Simulation summary

At the r²SCAN+rVV10 level, Nb5S2 [I4/mmm] shows a volume of 17.1 Å³/atom.
At the DFT (r2SCAN) level, rhombohedral Pt₃Ni₄ [#166] shows a bulk modulus of 225 GPa.
At the r²SCAN+U level, orthorhombic Fe₂VO₄ (vanadium ferrite) [#74] shows a largest atomic moment of 3.93 μB and a magnetisation of 1.07 T. Experimentally, Fe2VO4 (spinel, Fd-3m) has a saturation moment per atom of 0.103 μB (4.2 K).
At the r²SCAN+U level, monoclinic V₂ZrO₅ [#14] shows an energy of formation of -2.99 eV/atom.
According to r²SCAN+rVV10, Cu2SnTaTe5 [P1] has a density of 6.67 g/cm³, an energy above competing phases of 74 meV/atom, a cohesive energy of 3.84 eV/atom and a states at Fermi level of 0.31 per eV per atom.
According to DFT (r2SCAN), orthorhombic GaPdCo [#62] has a largest atomic moment of 1.69 μB, a magnetisation of 0.00 T, a size of the spin polarisation at Fermi level of 0.00 % and a lead of parallel spins over the best other order of -51 meV per magnetic atom.
At the r²SCAN+rVV10 level, cubic BiK₃Te₃ [#198] shows a volume of 38.7 Å³/atom. Measurements on it find a volume of 39.82 Å³/atom (diffraction).
At the r²SCAN+rVV10 level, tetragonal Mg₄CaTe₅ [#82] shows a density of 3.65 g/cm³, an energy above competing phases of 78 meV/atom and a cohesive energy of 3.33 eV/atom.
According to DFT (r2SCAN), monoclinic HfBa₃O₅ [#5] has a density of 6.91 g/cm³, an energy above competing phases of 8 meV/atom and a cohesive energy of 6.23 eV/atom.
According to DFT (r2SCAN), Rb2SrBeH6 [P21] has a density of 2.74 g/cm³ and a cohesive energy of 2.52 eV/atom.
At the r²SCAN+U level, FeTi(BO3)2 [R-3] shows a volume of 9.3 Å³/atom.
At the r²SCAN+rVV10 level, hexagonal GeW₂S₆ [#187] shows an energy of formation of -0.54 eV/atom.